Calculated properties

| crystal | symmetry | system | theory | V/N [A^3/atom] | lab value |
|---|---|---|---|---|---|
| Ni2FeCo | Pmm2 | - | PET-OMat-S (machine-learned potential) | 11.0 | - |
| TiWO5 | Pmn2_1 | - | PET-MAD-S 1.6 (machine-learned potential) | 13.1 | - |
| CrNbN2 | P4/mmm | NM calculation | LDA | 9.2 | - |
| Hf3ZrSe8 | Amm2 | -0.5% biaxial strain in the (001) plane | PBEsol | 22.9 | - |
| Ba3Al2Si2 | Immm | (100)-plane biaxial strain: -1.5% | r²SCAN | 30.8 | unstrained Ba3Al2Si2 (Immm): volume = 29.86 Å³/atom (diffraction) |
| Hf4N3 | I4/mmm | - | r²SCAN | 13.2 | - |
| tetragonal WSi2 | I4/mmm | (001)-plane biaxial strain: -1.2% | WC | 13.2 | unstrained WSi2 (I4/mmm): volume = 13.48 Å³/atom (diffraction) |
| Al2PAs | Cm | +1% axial strain in the [100] direction | MACE-MPA-0+D3(BJ) (machine-learned potential) | 21.5 | - |